formula  symmetry  case  method  remark  result  lab value
Ta2MoWN4  P-6m2, #187  1 + 1 superlattice  PET-OMat-S (machine-learned potential)  -  G_H 179.9 GPa; E_Hill 460.4 GPa; elastic constant C11 601.1 GPa; elastic constant C12 203.5 GPa; elastic constant C13 222.4 GPa; elastic constant C33 642.0 GPa  -
Hf2Ti2CN  P2  2 + 2 superlattice  DFT-PBEsol  -  average distance from Ti to its 3 nearest neighbors 2.106 Å; average distance from Hf to its 3 nearest neighbors 2.213 Å  -
In2GaP2As  Imm2  -  HSE06@PBE  -  calculated E_g 0.98 eV  -
Cu4CoNiSn2  Amm2, #38  1 + 1 superlattice  DFT (LDA)  -  density of states within about 0.4 eV of the Fermi energy 0.541 states/eV per atom  -
BiInSeTe2  -  2D sheet, two layers, parallel, Te over In  PET-OMAD-S+D3(BJ) (machine-learned potential)  -  interlayer binding energy of the bilayer 0.660 J m⁻²  -
WSTe  -  2D sheet  PBE+D3(BJ)  -  a 3.329 Å; average nearest-neighbor distance 2.526 Å; thickness between the outermost atoms 3.408 Å  -
Al2GeI2  -  2D sheet, two layers, turned 180°, I over I  PBE+D3(BJ)  -  a 3.873 Å; average nearest-neighbor distance 2.742 Å; thickness between the outermost atoms 17.06 Å; interlayer separation d (center to center) 10.56 Å  -
Hf2ZrSnH8  R-3m  1 + 1 superlattice  DFT-r2SCAN  -  ΔH_f -0.26 eV/atom  -
CoPtPdNi  Pmmm  -  PET-OMat-S (machine-learned potential)  -  ΔH_f -0.02 eV/atom  -
Ta4NbVN6  P-6, #174  2 + 2 superlattice  SevenNet-0 (machine-learned potential)  -  ΔH_f -0.92 eV/atom  -
Al4SbAs3  P3m1, #156  -  PW91  -  directionally averaged hole effective mass (harmonic mean) 0.264 m_e  -
TaNbN2  P321  -  DFT (LDA)  -  density of states within about 0.4 eV of the Fermi energy 0.123 states/eV per atom  -
CdHgO2  P4/nmm, #129  4 + 4 superlattice  DFT-PBE  doubtful  density of states within about 0.4 eV of the Fermi energy 0.116 states/eV per atom  -
hcp Ag  P63/mmc  -  r2SCAN+D3(BJ)  -  volume 17.0 A^3/atom  volume 17.81 Å³/atom (diffraction)
alpha-ThSi2-type LaGe2  -  -  DFT-PBE  -  density of states within about 0.4 eV of the Fermi energy 0.451 states/eV per atom  -
ZnAl2S4  -  sheet, two layers, parallel, S over a deeper S  vdW-DF-cx  doubtful  E_vac − E_F 3.07 eV  -
Pd2GeSi  Pmn21  -  DFT (LDA)  -  density of states within about 0.4 eV of the Fermi energy 0.266 states/eV per atom  -
MnNi3Al2Zn2  P4mm, #99  2 + 2 superlattice  MACE-MPA-0 (machine-learned potential)  -  θ_D^el 401.0 K  -
Al3Ga3Sb2As4  Pm, #6  1 + 1 superlattice  DFT-PBE  -  D_calc 4.469 g/cm3; average nearest-neighbor distance 2.516 Å; a 7.230 Å; b 4.179 Å; c-axis lattice parameter 10.25 Å; interaxial angle β in the conventional cell 90.09 °  -
InSe  -  2D sheet  PBE+D3  -  calculated lowest direct band-gap energy E_dir 1.701 eV  -
Cd2AsI  -  2D sheet  HSE06@PBE  -  calculated lowest direct band-gap energy E_dir 1.001 eV  -
Ti2PdPtGeSi  P-4m2, #115  2 + 2 superlattice  WC  -  directionally averaged hole effective mass (harmonic mean) 0.791 m_e  -
TiTe2  -  2D sheet, two layers, turned 180°, Te over a deeper Te  PBE+D3(BJ)  -  density of states within about 0.2 eV of the Fermi energy 0.490 states/eV per atom; interlayer binding energy of the bilayer 0.549 J m⁻²  -
CuTaO3  R-3c, #167  -  DFT-r2SCAN  doubtful  directionally averaged hole effective mass (harmonic mean) 3.290 m_e  -
Sc2NbVSi4  Pm, #6  2 + 2 superlattice  DFT-PBE  -  ΔH_f -0.66 eV/atom  -
InS  -  2D sheet, two layers, parallel, S over S  PBE+D3(BJ)  -  interlayer binding energy of the bilayer 0.177 J m⁻²  -
antifluorite Na2O  -  -  DFT-PBEsol  -  a 5.532 Å; D_calc 2.432 g/cm3; average nearest-neighbor distance 2.395 Å; average distance from Na to its 4 nearest neighbors 2.395 Å  a = 5.55 Å (fluorite, X-ray diffraction), density 2.36 g/cm³
MoS2  -  2D sheet, two layers, turned 180°, S over Mo  WC  -  CBM depth below vacuum 4.29 eV  -
Hf2Zr2H7O  Cmm2, #35  1 + 1 superlattice  SevenNet-l3i5 (machine-learned potential)  -  ΔH_f -0.75 eV/atom  -
ZrTiSi2  Pmn21, #31  -  PET-OMat-S (machine-learned potential)  -  ΔH_f -0.84 eV/atom  -
NbW  Pm-3m, #221  1 + 1 superlattice  r2SCAN+D3(BJ)-ATM  -  density of states within about 0.4 eV of the Fermi energy 0.630 states/eV per atom  -
chalcopyrite CuAlSe2  -  -  PBE0+D3(BJ)-ATM  -  calculated E_g 2.76 eV  band gap 2.7 eV (chalcopyrite, direct)